First-principles data

LiCuO (I4/mmm), (110) surface plane, d_slab = 12.0 Å | DFT-PBE | conduction band minimum below the vacuum level 2.34 eV
antifluorite Na2Se | DFT-PBE | cell volume per atom 26.7 Å^3/atom; vs experiment: volume 26.31 Å³/atom (diffraction)
cubic antiperovskite Ba3NAs | WC | calculated E_gap (HOMO-LUMO) 0.000 eV
zinc-blende BP | MACE-MPA-0+D3(BJ) (machine-learned potential) | cell volume per atom 11.3 Å^3/atom; vs experiment: volume 11.77 Å³/atom (diffraction)
HfZrCN (R3m), neutral Zr vacancy, 28-atom cell | PW91 | density of electronic states g(E) within roughly 0.4 eV on either side of the Fermi level 0.167 states/eV per atom
YAl3N4 (P3m1), (11-20) surface plane, d_slab = 8.2 Å | DFT-PBE | ionization potential (IP) 4.48 eV
HfVN2 (P-6m2), v_V (q = 0), relative to the pure elements, supercell of 32 atoms | MACE-MPA-0 (machine-learned potential) | E_f 0.62 eV
CoPd (P63/mmc), (10-10) surface plane, d_slab = 4.6 Å | DFT-PBEsol | surface energy 1.83 J/m²
TiTaSi4 (P21/m), (010) surface plane, d_slab = 5.4 Å | DFT-PBE | surface energy 1.50 J/m²
ZrTiN2 (P4/mmm), (110) surface, 6.6 Å film | DFT-PBE | work function 2.40 eV
ScHf2Zr2AlN2 (P3m1) | PBE+rVV10L | density of electronic states g(E) within roughly 0.4 eV on either side of the Fermi level 0.661 states/eV per atom
Sc2Y (R-3m), (11-20) surface plane, d_slab = 5.0 Å | DFT-PBEsol | density of electronic states g(E) within roughly 0.2 eV on either side of the Fermi level 2.157 states/eV per atom
MgZnSe2, (11-20) film, about 8 Å thick ({110} on the underlying cubic axes) | DFT-PBEsol | ionization potential (IP) 5.99 eV
Ti2MoSi6 (C222), W_Mo, 1 out of 4 | PET-OMat-S (machine-learned potential) | substitution energy 0.43 eV
MnPdGe (P-62m) | DFT-PBEsol | density of electronic states g(E) within roughly 0.2 eV on either side of the Fermi level 0.307 states/eV per atom | spin polarisation in the vicinity of the Fermi level -37.54 % | maximum site-projected spin moment 3.358 μ_B
In3P2As (I-4m2) | DFT-PBEsol | B_0 63 GPa
FeTaO4 (C2/m) | DFT-PBEsol | cell volume per atom 12.8 Å^3/atom
LiSbO3 (R-3), (11-20) surface, 10.4 Å film | DFT-HSE06 | calculated minimum vertical band gap 3.935 eV
HfTa (R-3m), (11-20) surface, 10.6 Å film | DFT-PBEsol | mean nearest-neighbour (NN) spacing 2.873 angstrom | distance between the top and bottom atomic planes of the slab 9.171 angstrom | shortest interatomic contact 2.715 angstrom
NiCuAl (P3m1), (11-20) surface plane, d_slab = 4.0 Å | DFT-PBE | density of electronic states g(E) within roughly 0.2 eV on either side of the Fermi level 0.993 states/eV per atom
SnGeO4 (P21/c) | DFT-PBEsol | B_0 231 GPa
TiSi2O6 (C2) | DFT-HSE06 | calculated energy gap 6.07 eV
hcp Li (P63/mmc), (0001) surface, 10.2 Å film | MEAM (force field) | surface energy 0.37 J/m²
Cd2HgZnTe4 (C2) | PBEsol+D3(BJ) | m_e* 0.05 m0
PdSi (P213) | DFT-PBE | density of electronic states g(E) within roughly 0.4 eV on either side of the Fermi level 0.384 states/eV per atom
CoCdAs (P4/nmm), (100) surface plane, d_slab = 10.0 Å | DFT-PBEsol | work function 4.49 eV
Co2Ag2Si3Ge (Pm) | LDA (VWN) | density of electronic states g(E) within roughly 0.4 eV on either side of the Fermi level 0.401 states/eV per atom
Cs2NF (Imm2), (100) surface plane, d_slab = 7.4 Å | DFT-r2SCAN (remark: doubtful: it includes the strain energy of another functional's geometry) | surface energy -0.12 J/m²
LiInO2 (I41/amd), (100) surface plane, d_slab = 8.7 Å | DFT-PBE | conduction band minimum below the vacuum level 3.64 eV
Mg3O2Se (P-3m1), (11-20) surface, 8.3 Å film | DFT-PBE | mean nearest-neighbour (NN) spacing 2.152 angstrom | distance between the top and bottom atomic planes of the slab 8.124 angstrom | shortest interatomic contact 2.024 angstrom
InS (R3m) | HSE06@PBE | calculated energy gap 1.28 eV; vs experiment: InS (orthorhombic, Pnnm): band gap 2.07 eV (4.2 K)
Si3C2Ge (C2), (100) surface plane, d_slab = 5.1 Å | DFT-PBE | mean nearest-neighbour (NN) spacing 1.964 angstrom | distance between the top and bottom atomic planes of the slab 4.920 angstrom | shortest interatomic contact 1.829 angstrom